Computed values

Within HSE06@PBE, antifluorite Li2S [No. 225] is found to have a calculated smallest direct gap of 5.407 eV.
famatinite-type In0.25Ga0.75P was studied in DFT (PBEsol) (remark: doubtful), where its CBM effective mass equals 0.11 m_0.
Within PW91, CdBeSSe [No. 160] is found to have a harmonic mean of the directional hole effective masses of 0.388 m_0.
L12 Ni3Ge (P = 4 GPa) was studied in r2SCAN meta-GGA, where its volume equals 11 Å^3/atom.
Within DFT (PBE), alpha-Hf (strained +6.75% in shear between [1-100] and [11-20]) is found to have a calculated electronic band gap of 0.0 eV. Measurements on unstrained Hf (P63/mmc) find a band gap of 0 eV (a metal, no gap).
rutile OsO2 was studied in MACE-MPA-0 (machine-learned potential), where its volume equals 11 Å^3/atom. In the lab, it shows a volume of 10.75 Å³/atom (diffraction).
ZnGeN2 [No. 166] was studied in PET-MAD-S 1.6+D3(BJ) (machine-learned potential), where its elastic constant C44 equals 68.32 GPa, its Poisson's ratio (Voigt–Reuss–Hill average) equals 0.288, its longitudinal wave speed cL in a polycrystal equals 7.126 km/s, its transverse wave speed cT in a polycrystalline solid equals 3.888 km/s and its Debye temperature from elastic wave velocities equals 612.3 K.
Within PBE+D3(BJ), CdCl2-type CdBr2 [R-3m] (remark: doubtful) is found to have a harmonic mean of the directional hole effective masses of 1.205 m_0.
Within DFT (PBEsol), rhombohedral KNbO3 is found to have a CBM effective mass of 0.65 m_0.
MoB [No. 187] (same cell size and shape as MoC) was studied in DFT (PBEsol), where its ρ0λ within the basal plane equals 5.924 10⁻¹⁶ Ω m² and its product of resistivity and electron mean free path along the c direction equals 3.568 10⁻¹⁶ Ω m².
Within rSCAN, NiAl2 [P-3m1] is found to have a volume of 13 Å^3/atom.
ordered Zr0.25Ti0.5Hf0.25N [No. 99] was studied in MACE-MPA-0 (machine-learned potential), where its min. optical phonon freq. at Γ (imag. as negative) equals 110.0 cm^-1.